Task: estimate the GW (G0W0 from PBE) result for InAlO3 (R32) (+2.25% uniaxial strain along [0001]).
Answer: computed minimum direct band gap 4.526 eV

Task: estimate the DFT-PBE result for Eu3GaO (Pm-3m) (+3% uniaxial strain along [111], other dimensions held).
Answer: largest on-site spin moment 6.600 μ_B, ΔE vs. the undeformed cell 5.317 meV atom⁻¹ and uniaxial normal stress (compression negative) 2.464 GPa

Experimentally, NaO3Ta (orthorhombic perovskite, Pnma) has a formation enthalpy of -1378 kJ/mol (powder, 298 K, oxide melt solution calorimetry with thermochemical cycle).
Task: estimate the BLYP result for NaO3Ta (#161) (remark: doubtful: it includes the strain energy of another functional's geometry).
Answer: formation energy from the elements -2.81 eV per atom

Q: What does DFT-PBEsol give for O5SiW (#107) (at 10 gigapascals)?
A: The relative change in volume ΔV/V_0 is -5.806 %.

Q: What does DFT-PBEsol give for a nanosheet of BNO2 (remark: doubtful)?
A: The VBM depth below vacuum is 7.52 eV.

Experiment gives ZnGeN2 (Pna21) a volume of 11.40 Å³/atom (diffraction).
Task: estimate the CHGNet 0.3.0 (machine-learned potential) result for ZnGeN2 (P3m1).
Answer: atomic volume 12.0 A^3/atom

Task: estimate the DFT (LDA) result for O5TaV (#6) (at 15 gigapascals).
Answer: computed minimum direct band gap 1.337 eV

Q: What does DFT-PBEsol give for NaAg3Li4S4 (P-43m)?
A: The atomic volume is 17.8 A^3/atom.

Task: estimate the PET-OMat-S (machine-learned potential) result for CoCu2 (#225).
Answer: formation energy from the elements 0.67 eV per atom

Task: estimate the DFT-r2SCAN result for CsBi (P21/c) (+4.5% shear strain between [001] and [010]) (remark: doubtful: the cell may not be fully relaxed).
Answer: directionally averaged hole effective mass (harmonic mean) 0.615 mₑ

Task: estimate the DFT-PBEsol result for Sr2HfTiO6 (I4/m) (remark: doubtful).
Answer: directionally averaged hole effective mass (harmonic mean) 1.785 mₑ

Q: What does DFT-PBEsol give for Au2FeNi (#123) (remark: not the ground state)?
A: The formation energy from the elements is 0.15 eV per atom.

Q: What does GW (G0W0 from PBE) give for cubic perovskite O3PbTi (at 4 gigapascals)?
A: The computed energy band gap is 3.06 eV.

Q: What does EAM (force field) give for Al2CuTi3 (#10) (+2% biaxial strain in (001), no Poisson relaxation)?
A: The ΔE vs. the undeformed cell is 8.311 meV atom⁻¹ and the avg. in-plane stress (+ = tension) is 3.599 GPa.

Task: estimate the DFT-PBE result for AuInSb2 (#115).
Answer: formation energy from the elements 0.04 eV per atom

Task: estimate the GW (G0W0 from PBE) result for NaGeI3 (R3m).
Answer: computed energy band gap 1.79 eV